{"formula": "Zr5GeN8", "sg": "I-4", "xc": "HSE06 hybrid DFT", "volume [Å³/atom]": 11.2}
{"formula": "MgZn2Te3", "sg": "I-4m2", "xc": "DFT (PBEsol)", "volume [Å³/atom]": 29.7}
{"formula": "ZrHf2S4Te2", "sg": "C2/m", "xc": "r2SCAN+D3(BJ)", "volume [Å³/atom]": 26.0}
{"formula": "Zn2GeO4 (zinc orthogermanate)", "sg": "I-42d", "xc": "SevenNet-0 (machine-learned potential)", "volume [Å³/atom]": 12.6, "observed": "Zn2GeO4 (R-3): volume = 13.41 Å³/atom (diffraction)"}
{"formula": "BaIrO5", "sg": "P-1", "xc": "r2SCAN meta-GGA", "volume [Å³/atom]": 13.8}
{"formula": "intermetallic Ta3Mo", "sg": "P2_1/m", "xc": "PET-OMAD-S (machine-learned potential)", "volume [Å³/atom]": 17.0}
{"formula": "intermetallic Ag2Pd3", "sg": "Fmmm", "xc": "SevenNet-0 (machine-learned potential)", "volume [Å³/atom]": 16.4}
{"formula": "Ni4Fe2AlMgC2", "sg": "I4/mmm", "xc": "SevenNet-l3i5 (machine-learned potential)", "volume [Å³/atom]": 11.0}
{"formula": "Pb2SnBr6 (lead tin bromide)", "sg": "C2/m", "xc": "rVV10", "volume [Å³/atom]": 35.1}
{"formula": "Ca6Si2NF", "sg": "Fm-3m", "xc": "PET-MAD-S 1.6 (machine-learned potential)", "volume [Å³/atom]": 21.6}
{"formula": "Nb5VMo6Si4 (niobium vanadium molybdenum silicide)", "sg": "C2", "xc": "DFT (PBEsol)", "volume [Å³/atom]": 14.9}
{"formula": "Cu2CdSiSSe3", "sg": "Cm", "xc": "DFT (PBEsol)", "volume [Å³/atom]": 21.1}
{"formula": "intermetallic Ir4Al3Sn3", "sg": "P2/m", "xc": "PET-OMat-S (machine-learned potential)", "volume [Å³/atom]": 18.0}
{"formula": "SrCu2O3 (strontium copper oxide)", "sg": "P2/m", "xc": "MACE-MPA-0 (machine-learned potential)", "volume [Å³/atom]": 13.7}
{"formula": "SnPt4Zr4GeSi2", "sg": "Pm", "xc": "PBE0", "volume [Å³/atom]": 19.6}
{"formula": "CuSbTe", "sg": "Pnma", "xc": "DFT (PBEsol)", "volume [Å³/atom]": 27.7}
{"formula": "intermetallic Ta2NbRu3", "sg": "P4/mmm", "xc": "DFT (PBEsol)", "volume [Å³/atom]": 15.6}
{"formula": "intermetallic WMoPd4", "sg": "P4/mmm", "xc": "DFT (PBEsol)", "volume [Å³/atom]": 14.7}
{"formula": "Sc4C2SbAs", "sg": "Amm2", "xc": "r2SCAN meta-GGA", "volume [Å³/atom]": 17.3}
{"formula": "EuI2 (europous iodide)", "sg": "Pbca", "xc": "DFT (PBEsol)", "volume [Å³/atom]": 38.3, "observed": "EuI2 (Pnma): volume = 41.82 Å³/atom (293 K, diffraction)"}
{"formula": "ZnCd3STeSe2", "sg": "Amm2", "xc": "PET-OMat-S+D3(BJ) (machine-learned potential)", "volume [Å³/atom]": 27.6}
{"formula": "intermetallic La2Zn3Ga2", "sg": "C2/m", "xc": "DFT-LDA", "volume [Å³/atom]": 20.2}
{"formula": "intermetallic Y3Sc7", "sg": "C2/m", "xc": "DFT (PBEsol)", "volume [Å³/atom]": 25.7}
{"formula": "Hf4Se (hafnium selenide)", "sg": "I-42d", "xc": "DFT (PBEsol)", "volume [Å³/atom]": 20.6}